Computed values

trigonal Ga2AlP2As in P3m1 ((0001) plane strained biaxially by -3.6%, remaining dimensions unchanged) was studied in PET-OMAD-S (machine-learned potential), where its energy relative to the unstrained structure equals 34.44 meV/atom and its mean in-plane stress σ_∥ (positive = tensile) equals -7.878 GPa.
Within MACE-MPA-0 (machine-learned potential), YB5C in P4mm is found to have a lowest Γ-point phonon frequency excluding acoustic modes (imaginary reported as negative) of 133.8 cm⁻¹.
Within PBEsol, a sheet of VCrCl6 (-0.5% uniaxial strain in its plane, at right angles to a shortest lattice vector) is found to have an ionization potential of 5.78 eV.
When unstrained SrTiO3 (I4/mcm) is measured, the electron mass is 1.5 m_e (single crystal, quantum oscillations). tetragonal SrTiO3 in I4/mcm (-1% biaxial strain in the (001) plane) was studied in PBE (remark: doubtful), where its conduction-band effective mass equals 0.66 m_0.
Within PET-MAD-S 1.6 (machine-learned potential), cubic perovskite SZO is found to have a longitudinal wave speed c_L in a polycrystal of 7.313 km/s, a v_t (polycrystal) of 4.209 km/s and a Θ_D (elastic) of 574.3 K.
Within GFN1-xTB (tight binding), CuPt-ordered InGaP2 ((0001) plane strained biaxially by +1.5%, remaining dimensions unchanged) is found to have an energy relative to the unstrained structure of 5.256 meV/atom and a mean in-plane stress σ_∥ (positive = tensile) of 2.283 GPa.
tetragonal Ba2YCu3O8 in P4/mmm (biaxial ε_∥ = +1%, (001) plane) was studied in PET-OMat-S (machine-learned potential), where its energy relative to the unstrained structure equals 2.235 meV/atom and its mean in-plane stress σ_∥ (positive = tensile) equals 2.765 GPa.
Within rev-vdW-DF2, rhombohedral CsBiF4 in R-3m (external pressure of 6 GPa) is found to have a conduction-band effective mass of 1.26 m_0.
trigonal PbBrI in P3m1 was studied in r²SCAN+rVV10, where its lowest Γ-point phonon frequency excluding acoustic modes (imaginary reported as negative) equals 63.89 cm⁻¹.
Within HSE06@PBE, Zn4S3Se in P3m1 is found to have a computed band gap of 2.77 eV.
rhombohedral CuBiTe2 in R-3m (external pressure of 3 GPa) was studied in r2SCAN, where its ΔV/V equals -4.607 %.
orthorhombic TiNiSi2 in Pmn21 was studied in r2SCAN, where its average DOS within approximately ±0.2 eV of the Fermi level equals 0.335 states/eV per atom.
trigonal Re2SSe3 in P3m1 was studied in LDA, where its average DOS within approximately ±0.2 eV of the Fermi level equals 0.703 states/eV per atom.
orthorhombic TiTaRuPt in Pmmm was studied in r2SCAN (remark: doubtful: it includes the strain energy of another functional's geometry), where its E_form equals -0.61 eV/atom.
Within PBE, tetragonal Cu2ZnO4 in I41/amd is found to have a computed band gap of 0.37 eV.
Pb2AlTaO6 in P4/mmm was studied in PBE, where its elastic constant C13 equals 111.7 GPa, its elastic constant C33 equals 265.8 GPa, its elastic constant C44 equals 105.1 GPa, its polycrystalline Poisson's ratio ν (Hill average) equals 0.256, its longitudinal wave speed c_L in a polycrystal equals 5.720 km/s and its v_t (polycrystal) equals 3.277 km/s.
Within MACE-MPA-0 (machine-learned potential), orthorhombic W2RuFe3 in Ama2 (biaxial ε_∥ = +0.5%, (010) plane) is found to have an atomic volume of 12.9 Å^3/atom.
Within PBEsol, CaMnPBr in P4/mmm (remark: not the ground state) is found to have an average DOS within approximately ±0.2 eV of the Fermi level of 0.230 states/eV per atom, an average band velocity magnitude at E_F of 3.323 10⁵ m/s, a spin polarisation of the electronic states near the Fermi level of -18.54 % and a highest spin moment of any atom of 4.230 μB.
4H-silicon carbide in P63mc (initial space group P63mc) was studied in PBEsol (remark: doubtful: it includes the strain energy of another functional's geometry), where its structural energy difference relative to the P3m1 form equals -0.39 meV/atom.
As measured, unstrained TiSi (Pnma) has a density of 4.21 g/cm³ (X-ray). orthorhombic titanium monosilicide in Cmmm (biaxial ε_∥ = +0.5%, (010) plane) was studied in PBEsol, where its a-axis lattice constant equals 3.644 Å, its lattice parameter b equals 4.089 Å, its unit cell dimension c equals 3.813 Å, its crystallographic density D_x equals 4.440 g cm⁻³, its ⟨d_NN⟩ equals 2.637 Å and its shortest center-to-vertex distance in the Si coordination polyhedron equals 2.637 Å.
Experimentally, ZnSnO3 (R-3) has a band gap of 3.7 eV (powder, optical absorption). Within PBE+rVV10L, ilmenite-type ZnSnO3 in R-3 is found to have a computed E_g (direct) of 1.381 eV.
Within LDA, orthorhombic TaNbP2 in Imm2 (Imm2 ordering, 17% unlike pairs) is found to have an E_form of -1.08 eV/atom.
tetragonal Ba3In2O6 in I4/mmm (-2.4% [001] uniaxial strain) was studied in LDA, where its computed E_g (direct) equals 1.386 eV.
Within r2SCAN, HfZr2N3 in P-3m1 is found to have an average DOS within approximately ±0.4 eV of the Fermi level of 0.294 states/eV per atom.